1. (11-20)-oriented beta-sodium azide surface, slab thickness = 10.9 Å: TM (remark: doubtful) computed min. direct gap 2.176 eV
2. (110)-oriented CdSbO2Cl surface (space group P2_1/m, #11), slab thickness = 6.6 Å: DFT-HSE06 computed min. direct gap 3.690 eV
3. CsHg2GaSe4, (001) film, about 9 Å thick (on the ordered crystal's own axes): HISS computed min. direct gap 3.054 eV
4. Al2O3 (alumina) (space group P2_1/c, #14): DFT-HSE06 computed min. direct gap 6.234 eV [experiment: Al2O3 (R-3c): band gap 9.0 eV]
5. SrTiN2, (100)-oriented film, thickness ~10 Å, Zr replacing the outermost Ti atoms: DFT-HSE06 computed min. direct gap 2.111 eV
6. (11-20)-oriented BaTlAs surface (space group P3m1, #156), slab thickness = 11.5 Å: DFT-r2SCAN computed min. direct gap 1.024 eV
7. (11-20)-oriented CaAg2S2 surface (space group P-3m1, #164), slab thickness = 4.1 Å: GW (G0W0@r2SCAN) computed min. direct gap 3.085 eV
8. YAgSSe (space group R-3m), (10-11) surface, 11.2 Å film: MS1 computed min. direct gap 1.728 eV